Simulation summary

At the PET-MAD-S 1.6 (machine-learned potential) level, MoSi2 in P6/mmm shows a volume per atom of 13.5 Å³/atom. As measured, MoSi2 (I4/mmm) has a volume of 13.42 Å³/atom (diffraction). At the PET-MAD-S 1.6 (machine-learned potential) level, CaMgNH in I-4m2 shows an elastic stiffness constant C44 of 61.74 GPa, a VRH Poisson's ratio of 0.198, a polycrystalline longitudinal elastic wave velocity vl of 7.629 km/s, a shear sound speed (polycrystalline) of 4.681 km/s and a Debye temperature from elastic constants of 650.2 K. At the DFT-PBE level, Ba1 Mn1 Zn2 in No. 123 (magnetic ordering: ferromagnetic) shows a volume per atom of 22.0 Å³/atom. At the SevenNet-0 (machine-learned potential) level, Cu1 S2 Sb1 in No. 166 shows a volume per atom of 19.1 Å³/atom. In experiments on Cu1 S2 Sb1 (Pnma), the volume is 20.70 Å³/atom (diffraction). According to DFT (LDA), CdCl2 in Pnnm (on the lattice of CaCl2) has a Hill-averaged shear modulus GH of 11.62 GPa, a Hill-averaged Young's modulus of 29.95 GPa, a VRH Poisson's ratio of 0.289, a polycrystalline longitudinal elastic wave velocity vl of 3.132 km/s and a shear sound speed (polycrystalline) of 1.707 km/s. According to DFT-PBEsol, C1 Ge2 Nb2 Sn1 in No. 119 (remark: doubtful: it relaxed to a cell whose proportions differ from the given one's by over 8%) has a ΔHf of 0.23 eV atom⁻¹. At the DFT-r2SCAN level, Br1 O3 Rb1 in No. 160 (in the CsO3Br lattice) (remark: without LO-TO splitting) shows a highest Γ-point phonon frequency of 790 cm⁻¹. At the PET-OMat-S (machine-learned potential) level, CuPt-ordered InGaSb2 in R3m (-1.5% biaxial strain in the (0001) plane) (remark: without LO-TO splitting) shows a highest Γ-point phonon frequency of 197 cm⁻¹. At the r2SCAN+rVV10 level, Pt1 S6 Sn1 W1 in No. 156 shows a mean density of states in a window of roughly ±0.2 eV centred on EF of 0.158 states/eV per atom. According to DFT (LDA), B2 Hf1 Ti1 in No. 11 (remark: without LO-TO splitting) has a highest Γ-point phonon frequency of 740 cm⁻¹. At the EAM (force field) level, Co3 Pb2 in No. 166 (remark: doubtful: it relaxed to a cell whose proportions differ from the given one's by over 8%) shows a frequency of the lowest Γ-point optical mode (negative values denote imaginary frequencies) of 50.26 cm⁻¹. At the CHGNet 0.3.0 (machine-learned potential) level, a sheet of MoSe2 shows a mean 2D Young's modulus of 82.38 N/m. At the DFT-PBEsol level, Al1 Ga3 O6 in No. 8 (-1.5% biaxial (010) strain at constant perpendicular cell length) (remark: doubtful) shows a directionally averaged hole effective mass (harmonic mean) of 0.885 m₀. At the DFT-PBE level, PdCrO2 in C2/m shows a volume per atom of 11.4 Å³/atom. According to DFT-PBE, Hf3 O8 Zr1 in No. 38 (uniaxial strain ε = -1.6% along [010]) (remark: doubtful: it includes the strain energy of another functional's geometry) has a strain energy per atom of 5.770 meV/atom. According to DFT-r2SCAN, As1 In4 P2 Sb1 in No. 160 has a computed band-gap energy of 0.00 eV.